Computed values

Within DFT (PBEsol), RuGe2 (No. 12) (under 15 GPa) is found to have a volume of 14.2 Å3/atom.
InB5Sb6 (No. 156) was studied in DFT (r2SCAN), where its volume equals 21.0 Å3/atom.
SrMgF4 (I41/a) was studied in vdW-DF2, where its volume equals 15.0 Å3/atom. Measurements on SrMgF4 (P21) find a volume of 13.31 Å³/atom (298 K, diffraction).
Within HISS, NaAuZn2Sn (No. 107) (fixed SrAuZn2Sn cell) is found to have a density of states within about 0.2 eV of the Fermi energy of 0.324 states/eV per atom.
AuZnIn (No. 216) was studied in DFT (r2SCAN) (remark: without LO-TO splitting), where its top zone-centre optical mode equals 143 cm-1.
Within hybrid DFT (HSE06), HfS2 (No. 14) is found to have a computed band gap of 1.69 eV. Experimentally, HfS2 (CdI2-type layered hexagonal, P-3m1) has a band gap of 2.01 eV (single crystal, 300 K, optical absorption).
Within r2SCAN+SOC, NbWAl (No. 63) is found to have a volume of 16.3 Å3/atom.
Ba2LaBiO6 (No. 225) was studied in MACE-MPA-0+D3(BJ) (machine-learned potential), where its E_form equals -2.60 eV/atom.